Calculated properties

| crystal | space group | experiment | theory | remark | result |
|---|---|---|---|---|---|
| ZrTiMoO7 | P21/c, #14 | - | HSE | - | calculated lowest direct bandgap 3.97 eV |
| BaAl2C2 | P-3m1, #164 | - | HSE | - | calculated lowest direct bandgap 0.80 eV; calculated E_gap with SO coupling 0.29 eV |
| K2Pb2Te3 | I213, #199 | - | HSE | - | calculated lowest direct bandgap 1.74 eV; calculated E_gap with SO coupling 0.83 eV |
| ferroelectric LiNbO3 | R3c | smallest direct gap = 4.12 eV (optical absorption) | r²SCAN | - | calculated lowest direct bandgap 4.07 eV |
| Ag2GeS3 | Cc, #9 | Ag2GeS3 (Cmc21): smallest direct gap = 2.13 eV (powder, UV-vis diffuse reflectance), band gap = 1.98 eV (optical absorption edge); Ag2GeS3 (orthorhombic, Cmc21): density = 4.828 g/cm³ (calculated from lattice parameters, X-ray) | HSEsol | - | calculated lowest direct bandgap 2.08 eV; calculated E_gap with SO coupling 2.00 eV; density 5.01 g/cm3; decomposition energy (negative if stable) -10 meV/atom |
| chalcopyrite ZnSnAs2 | I-42d, #122 | band gap = 0.67 eV, band gap = 0.7 eV (polycrystal, thermal gap from Arrhenius slope of high-temperature conductivity) | HSE | - | calculated lowest direct bandgap 0.70 eV; calculated E_gap with SO coupling 0.58 eV |
| Zn4AsS2Cl | I-4, #82 | - | HSE | - | calculated lowest direct bandgap 2.60 eV; calculated E_gap with SO coupling 2.54 eV; density 4.15 g/cm3; decomposition energy (negative if stable) 31 meV/atom |
| AlSi3C3N | Pmn21, #31 | - | HSE | - | calculated lowest direct bandgap 2.29 eV |
| HgGeTeO6 | P312 | - | HSE | - | calculated lowest direct bandgap 3.26 eV; calculated E_gap with SO coupling 2.31 eV |
| Sm(SeO4)(OH) | P-1 | - | HSE | 4f levels left out | calculated lowest direct bandgap 5.53 eV; calculated E_gap with SO coupling 5.53 eV |
| Ag2CuPS4 | P-42m, #111 | - | HSE | - | calculated lowest direct bandgap 1.56 eV; density 4.45 g/cm3 |
| ZnSiN2 | Pmc21 | - | HSE | - | calculated lowest direct bandgap 4.19 eV; density 4.93 g/cm3; decomposition energy (negative if stable) 77 meV/atom |
| NiTi4O10 | I41/a | - | HSE | - | calculated lowest direct bandgap 2.37 eV |
| Zr3GeO8 | Fmm2, #42 | - | HSE | - | calculated lowest direct bandgap 5.52 eV; calculated E_gap with SO coupling 5.35 eV |
| KNbO2 | P-6m2, #187 | - | HSE | - | calculated lowest direct bandgap 2.31 eV; calculated E_gap with SO coupling 1.81 eV |
| AlTi3O8 | Pmmn, #59 | - | HSE | - | calculated lowest direct bandgap 1.54 eV; density 3.75 g/cm3; decomposition energy (negative if stable) 132 meV/atom |
| LaBiO4 | C2/c, #15 | - | HSE | - | calculated lowest direct bandgap 2.62 eV |
| Sm2YAu3Sb4 | Cc, #9 | - | r²SCAN | 4f levels left out | calculated lowest direct bandgap 0.87 eV |
| HgInGaS4 | I-4, #82 | HgInGaS4 (phase not stated): band gap = 2.3 eV (hexagonal) | HSE06+D3 | - | calculated lowest direct bandgap 2.45 eV; calculated E_gap with SO coupling 2.42 eV; density 5.17 g/cm3; decomposition energy (negative if stable) 31 meV/atom |
| MgTa2O6 | P-31m, #162 | MgTa2O6 (P42/mnm): band gap = 4.28 eV (absorption edge in optical transmission), optical gap = 4.28 eV (at an unstated temperature, from the absorption edge in transmission, on a single crystal) | HSE | - | calculated lowest direct bandgap 5.52 eV; calculated E_gap with SO coupling 5.28 eV; density 7.59 g/cm3; decomposition energy (negative if stable) 86 meV/atom |
| Mg2Ga3S6 | P1, #1 | - | HSE | - | calculated lowest direct bandgap 3.80 eV; calculated E_gap with SO coupling 3.72 eV; density 2.89 g/cm3; decomposition energy (negative if stable) 59 meV/atom |
| Pb3CuSiSe4Br3 | P63, #173 | - | r²SCAN | - | calculated lowest direct bandgap 2.01 eV |
| GeAs2O7 | P21/c, #14 | - | HSE | - | calculated lowest direct bandgap 4.67 eV; calculated E_gap with SO coupling 4.58 eV |
| CaCdBe(SO4)F4 | Amm2 | - | HSE | - | calculated lowest direct bandgap 6.61 eV |